HSE06@PBE predicts that an ultrathin sheet of CaI2 (cell parameters taken from PbI2) has an E_vac − E_CBM of 2.13 eV. r2SCAN gives SrFeF4 in Cmc21 a highest spin moment of any atom of 3.680 μB. MACE-MPA-0 (machine-learned potential) gives PbB2SnO6 in R-3 a bulk modulus B of 109 GPa. PBE gives ZnAl2 in I4/mmm (at 4 GPa) a near-Fermi-level density of states (DOS, window half-width ≈ 0.2 eV) of 0.354 states/eV per atom and an average electron speed at the Fermi level of 13.02 10⁵ m/s. PBEsol gives HfZr2O6 in Immm an average electron effective mass of 0.80 m₀. PBEsol gives c-BP (under biaxial strain of +1.5% in the (001) plane) a mass per unit volume of 2.936 g cm⁻³, an average distance from each atom to its closest neighbor of 1.973 angstrom, a shortest B–neighbor distance in the first coordination shell of 1.973 angstrom, a largest B–ligand distance in the first coordination shell of 1.973 angstrom and a strain along the (001) plane normal of -0.701 %. Experimentally, unstrained BP (cubic, F-43m) has a density of 2.97 g/cm³. PBEsol predicts that cubic SrZrO3 in Pm-3m has an atomic volume of 14.1 A^3/atom. In experiments on SrZrO3 (Pnma), the volume is 13.79 Å³/atom (diffraction). r2SCAN predicts that MgHg2S3 in P3m1 has an atomic volume of 25.1 A^3/atom. r2SCAN gives Ba2CaTi3O9 in P-3m1 a formation energy per atom of -3.39 eV atom⁻¹. EAM (force field) gives Ta3Mo in P4/mmm ((001) in-plane biaxial strain of -2.25%, no out-of-plane cell relaxation) a softest optical mode frequency at q = 0 (negative if unstable) of 80.85 cm⁻¹. SevenNet-0 (machine-learned potential) gives Pt2Ru3 in I4/mmm an elastic stiffness coefficient c11 of 422.5 GPa, an elastic stiffness coefficient c12 of 139.8 GPa, an elastic stiffness coefficient c13 of 215.6 GPa, an elastic stiffness coefficient c33 of 294.3 GPa and an elastic stiffness coefficient c44 of -10.74 GPa. PBE+D3(BJ) gives HfSn2S6 in C2/m (at 6 GPa) a largest S–ligand distance in the first coordination shell of 2.574 angstrom and a volume change of -11.50 %. rSCAN gives a sheet of AuAlSe2 (+3% biaxial strain in its plane) (remark: doubtful) an E_vac − E_CBM of 4.77 eV. LDA gives ZrSi5N8 in I-4 (under biaxial strain of +1.5% in the (001) plane) (remark: doubtful) an average electron effective mass of 1.31 m₀. rev-vdW-DF2 gives CuSe in P4/nmm (remark: doubtful: it includes the strain energy of another functional's geometry) a formation energy per atom of -0.07 eV atom⁻¹. In experiments on CuSe (P63/mmc), the formation enthalpy is -39.5 kJ/mol (298 K). r²SCAN+rVV10 gives MoSn2S6 in C2/m (under uniaxial strain of -1% in the [100] direction) a magnetization M of 0.20 Bohr magnetons per atom. PBE predicts that Al4PAs3 in R3m has an atomic volume of 22.8 A^3/atom. revPBE gives Fe4N in P-43m a calculated energy gap of 0.00 eV. LDA predicts that Ge2Au2Te5 in P-3m1 (remark: doubtful: it includes the strain energy of another functional's geometry) has a formation energy per atom of -0.06 eV atom⁻¹. vdW-DF-cx predicts that 1T-PtSe2 in P-3m1 has a bulk modulus B of 60 GPa. HSE06@PBE gives ferroelectric LiNbO3 a calculated energy gap of 5.47 eV. In experiments on it, the band gap is 4.0 eV (trigonal). PBEsol gives Ti in Fm-3m a bulk modulus B of 114 GPa. In experiments on Ti (α (hcp), P63/mmc), the bulk modulus is 108.4 GPa (293 K). PBE+U predicts that beta-Eu2SiO4 has an atomic volume of 14.5 A^3/atom. In experiments on Eu2SiO4 (Pnma), the volume is 14.10 Å³/atom (diffraction). PBE predicts that SnSi5C6 in Cm has a bulk modulus B of 194 GPa.